Calculated properties

## UWN4 in P4/mmm
DFT (r2SCAN) results
volume: 10.9 Å³/atom

## TiZr8 in P6/mmm
DFT (r2SCAN) results
volume: 22.4 Å³/atom

## Zr2WTiTe8 in C2/m
r2SCAN+rVV10 results
volume: 28.3 Å³/atom

## Sn3S2SeTe3 in R3
rev-vdW-DF2 results
volume: 27.8 Å³/atom

## Ta2Ti3Nb4 in Fmmm
hybrid DFT (HSE06) results
volume: 17.7 Å³/atom

## Pt3Au2 in R-3m
DFT (r2SCAN) results
volume: 16.1 Å³/atom

## La5Y3Bi4As2Te2 in Cm
DFT (r2SCAN) results
volume: 32.5 Å³/atom

## BaAuIn3 in I4mm
r2SCAN+D3(BJ) results
volume: 27.3 Å³/atom

## ordered Hf0.5Zr0.5PdGe in Cm
PET-OMAD-S (machine-learned potential) results
volume: 17.2 Å³/atom

## Ti6MoCo5 in Immm
DFT (r2SCAN) results
remark: doubtful
volume: 13.7 Å³/atom

## Ba4TeI4 in C2/m
DFT (r2SCAN) results
volume: 46.8 Å³/atom

## Mg4CuO5 in I4/m
MACE-MPA-0 (machine-learned potential) results
volume: 9.6 Å³/atom

## Ca5Pd4Ag in P4/mmm
DFT (r2SCAN) results
volume: 22.2 Å³/atom

## ordered BaSn0.75Ge0.25O3 in P1
DFT (r2SCAN) results
volume: 18.2 Å³/atom

## Mg4SnGe3N8 in P1
PET-OMAD-S (machine-learned potential) results
volume: 12.3 Å³/atom

## AgCd2GaO4 in Aem2
SevenNet-0 (machine-learned potential) results
volume: 15.6 Å³/atom

## ZrSn3O8 in Immm
MACE-MPA-0 (machine-learned potential) results
volume: 12.8 Å³/atom

## eta-AuSn4 in Ccce
PET-OMAD-S (machine-learned potential) results
volume: 24.8 Å³/atom
measured: AuSn4 (Aea2): volume = 24.84 Å³/atom (diffraction)

## SrCaPd2Ag2 in Imm2
DFT (PBEsol) results
volume: 20.3 Å³/atom

## Na2LiNb3Rh3In3 in Imm2
DFT (PBEsol) results
volume: 16.3 Å³/atom

## BaMgCu in P4/nmm
DFT (r2SCAN) results
volume: 30.4 Å³/atom

## ordered Mg0.625Zn0.375O in Pm
DFT (PBEsol) results
volume: 11.9 Å³/atom

## ordered SrNa2Se0.5S1.5 in Cm
DFT (r2SCAN) results
volume: 25.3 Å³/atom

## Ca3MgLa2Pt4 in C222
DFT (PBEsol) results
volume: 23.7 Å³/atom

## Bi2O2Se in C2/c
SevenNet-l3i5+D3(BJ) (machine-learned potential) results
volume: 19.0 Å³/atom
measured: Bi2O2Se (I4/mmm): volume = 18.49 Å³/atom (diffraction)

## ordered BaPbHf1.5Zr0.5O6 in P-4m2
hybrid DFT (HSE06) results
volume: 14.4 Å³/atom

## ordered In0.375Ga0.125Al0.5Sb0.125As0.875 in Pm
hybrid DFT (HSE06) results
volume: 25.6 Å³/atom

## L12 TaRh3 in Pm-3m
DFT (PBEsol) results
volume: 14.2 Å³/atom
measured: volume = 14.38 Å³/atom (diffraction)

## BaMg2Sb2 in P-3m1
PET-OMat-S (machine-learned potential) results
volume: 33.1 Å³/atom
measured: volume = 31.92 Å³/atom (diffraction)

## CsK2OsO4 in I-4m2
DFT (PBEsol) results
volume: 19.4 Å³/atom

## PdPtCuAl in Fmmm
HSEsol results
volume: 13.4 Å³/atom

## TiCo3Ni5 in Imm2
SevenNet-0 (machine-learned potential) results
volume: 11.1 Å³/atom